According to r2SCAN+rVV10, monoclinic Zn2InGaAs2Te2 (space group #6) has a volume of 26.6 Å³ per atom.
At the r2SCAN, against HSE06's band edges level, Na on Ca's site in Ca4CdO5 (space group I4/mmm) shows a dopant acceptor level above the VBM of 0.51 eV and a depth ΔE of the deepest defect level from the closer of Ec and Ev of 0.51 eV.
According to HSE06 hybrid DFT, BeGeN2 (space group P-4m2) has a calculated minimum direct band gap of 4.36 eV and a calculated band gap including spin-orbit coupling of 4.36 eV. Experiment gives BeGeN2 (Pmc21) a band gap of 4.9 eV (powder, diffuse reflectance).
According to r2SCAN+rVV10, tetragonal GeS2 (space group #82) has a volume of 33.1 Å³ per atom. Measurements on GeS2 (I-42d) find a volume of 22.88 Å³/atom (diffraction).
According to r2SCAN meta-GGA, orthorhombic SrCo2Ga5 (space group #71) has a total magnetic moment per atom of 0.00 Bohr magnetons per atom.
At the r2SCAN meta-GGA level, MgPtSc8Te8 (space group R-3) shows a maximum on-site magnetic moment of 0.31 μB, a magnetization of 0.00 T, an abs(P(EF)) of 0.00 % and a FM stabilisation energy against the most favourable competing order of -9 meV per magnetic atom.
At the r2SCAN+rVV10 level, the (0 0 1) triclinic Cs4ZnSe3 surface (space group #2) shows an ionisation energy of 2.83 eV.
At the HSE06 hybrid DFT level, orthorhombic SbSF (space group #33) shows a calculated minimum direct band gap of 2.32 eV and a calculated band gap including spin-orbit coupling of 2.27 eV.